Calculated properties

When RbK₃F₄ (space group Cmmm) is calculated with r²SCAN, the calculated minimum direct energy gap is 6.704 eV.
Experimentally, unstrained ZrSe3 (ZrSe3 type, P21/m) has an optical gap of 1.25 eV. When zirconium triselenide (ZrSe₃) (space group P2₁/m) (+3% biaxial (001) strain at constant perpendicular cell length) is calculated with r²SCAN+rVV10, the calculated VBM–CBM gap is 0.9 eV.
When MoSi2-type FeAl2 (space group I4/mmm) is calculated with PET-OMAD-S (machine-learned potential), the compression modulus is 147 GPa.
When AlInAsSb (space group Pmm2) (uniaxially strained by +1.2% along [010]) is calculated with GGA-PBEsol, the V/N is 28 A^3/atom.
We ran r²SCAN+rVV10 on HfMo2N2 (space group Immm) and found that its V/N is 12 A^3/atom.
We ran GGA-PBEsol on AlGaSb₂ (space group R3m) and found that its compression modulus is 50 GPa.
When Mo₅Nb (space group Cmmm) is calculated with SevenNet-l3i5 (machine-learned potential), the isotropic shear modulus μ (Hill approximation) is 42.32 GPa, the Young's modulus (Voigt–Reuss–Hill average) is 120.2 GPa, the VRH Poisson's ratio is 0.419, the speed of sound (longitudinal, polycrystalline) is 5.594 km s⁻¹, the transverse wave speed cT in a polycrystalline solid is 2.083 km s⁻¹ and the Debye temperature from elastic wave velocities is 277.9 K.
We ran r²SCAN on Mg₂AsH (space group R3̄m) and found that its calculated VBM–CBM gap is 0.0 eV.
When Sr2NH (space group R3m) is calculated with mBJ, the calculated VBM–CBM gap is 3.2 eV.
We ran DFT-LDA on Cd₂SnSiBi₄ (space group I4̄2m) and found that its E_form is 0.2 eV/atom.
We ran GGA-PBEsol on HfNbCSn (space group P6̄m2) and found that its min. optical phonon freq. at Γ (imag. as negative) is 60.25 cm^-1, its phonon contribution to the basal-plane electrical resistivity at 300 K is 25.69 uOhm cm, its phonon-induced electrical resistivity in the c direction at 300 K is 79.03 uOhm cm, its λ is 0.747 and its 300 K electron mean free path is 4.502 nm.
We ran PBEsol+DMFT on RhKSe₂ (space group P3̄m1) and found that its largest long-lived d-shell local moment in the paramagnetic state is 0.024 Bohr magnetons and its instantaneous d-shell moment (maximum over sites) is 1.165 Bohr magnetons.
We ran GGA-PBEsol on Al₅GaP₆ (space group C222) and found that its compression modulus is 87 GPa.
We ran HISS on Ca2CuNiGe2 (space group P-4m2) and found that its calculated VBM–CBM gap is 0.0 eV.
When Ag₃LiI₄ (space group I4̄2m) is calculated with DFT-LDA, the calculated VBM–CBM gap is 1.7 eV.
When monoclinic copper germanium sulphide (-0.75% biaxial strain parallel to (001)) is calculated with r²SCAN, the min. optical phonon freq. at Γ (imag. as negative) is 68.24 cm^-1.
We ran revTPSS on Ag₂Pd (space group P3̄m1) (remark: doubtful) and found that its Fermi-surface average of vF is 7.754 10⁵ m/s.
When LaNiGe₂Sn (space group I4mm) (at the lattice parameters of LaPtGe₂Sn) is calculated with r²SCAN+rVV10, the N(E) within ~0.2 eV of EF is 0.276 states/eV per atom.
We ran HSE on AlGa₃PAs₃ (space group P3m1) and found that its a-axis length is 3.969 angstrom, its lattice constant c is 13.07 angstrom, its density is 4.581 g/cc, its average nearest-neighbor distance ⟨dNN⟩ is 2.423 angstrom, its distance from aluminum to the closest atom in its first coordination shell is 2.439 angstrom and its longest Al bond length in the first coordination shell is 2.466 angstrom.
When Ag₃Pd (space group I4/mmm) is calculated with HSE (remark: doubtful: it includes the strain energy of another functional's geometry), the E − E(Pm3̄m) is 2.61 meV/atom.
We ran HSE on Pb5C3Ge2 (space group I-4m2) and found that its min. optical phonon freq. at Γ (imag. as negative) is 23.43 cm^-1.
Measurements on unstrained CsPbBr3 (Pnma) find a volume of 39.66 Å³/atom (293 K, diffraction). We ran HSE on caesium lead bromide (CsPbBr₃) (space group R3̄c) (-3% biaxial strain parallel to (0001)) and found that its V/N is 41 A^3/atom.
When Al₂Cu₂SeS₃ (space group C2) (uniaxially strained by +2% along [010]) is calculated with r²SCAN, the min. optical phonon freq. at Γ (imag. as negative) is 75.94 cm^-1.
Experimentally, SnS2 (P-3m1) has a thermal conductivity of 3.45 W/(m K) (nanostructure, 16 nm, in the basal plane, 295 K, microfabricated thermoelectric measurement platform). We ran r²SCAN+D3(BJ) on 1T-stannic sulfide (uniaxially strained by +1.6% along [112̄0]) and found that its min. optical phonon freq. at Γ (imag. as negative) is 200.0 cm^-1, its κl,avg (300 K) is 10.71 W/(m·K), its in-plane (⊥ c) lattice thermal conductivity at 300 K is 15.00 W/(m·K), its phonon thermal conductivity along the c-axis at 300 K is 2.125 W/(m·K) and its directionally averaged lattice thermal conductivity at 300 K without isotope scattering is 10.92 W/(m·K).
We ran GGA-PBEsol on HfPd5 (space group Cmmm) (on the lattice of VPd5) and found that its min. optical phonon freq. at Γ (imag. as negative) is 132.6 cm^-1.
When CoTeI (space group Pmmn) is calculated with DFT-LDA, the N(E) within ~0.2 eV of EF is 0.509 states/eV per atom, the isotropic shear modulus μ (Hill approximation) is 24.51 GPa, the Young's modulus (Voigt–Reuss–Hill average) is 59.87 GPa and the VRH Poisson's ratio is 0.221.
When NiPtSb2 (space group P-3m1) is calculated with HSE, the N(E) within ~0.2 eV of EF is 0.362 states/eV per atom, the Fermi-surface average of vF is 8.466 10⁵ m/s, the isotropic shear modulus μ (Hill approximation) is 46.47 GPa, the Young's modulus (Voigt–Reuss–Hill average) is 124.8 GPa, the elastic stiffness coefficient c11 is 189.9 GPa and the elastic stiffness coefficient c12 is 113.3 GPa.
We ran CHGNet 0.3.0+D3(BJ) (machine-learned potential) on Rb₄HClBr₂ (space group P2/m) (uniaxially strained by -1% along [001]) and found that its V/N is 37 A^3/atom.
When sodium nitrite (NaNO₂) (space group Imm2) (at 2.5 GPa) is calculated with PBEsol+D3, the min. optical phonon freq. at Γ (imag. as negative) is 155.3 cm^-1.
When HfLi₂BaSe₃S (space group Cm) is calculated with GGA-PBEsol, the calculated minimum direct energy gap is 2.458 eV.
We ran GGA-PBEsol on MgScGaO4 (space group Imma) (remark: without LO-TO splitting) and found that its highest Γ-point phonon frequency is 691 cm^-1.
Experiment gives ZnCu2SiTe4 (I-42m) a band gap of 1.47 eV (tetragonal). When stannite ZnCu₂SiTe₄ is calculated with HSE, the calculated minimum direct energy gap is 1.117 eV.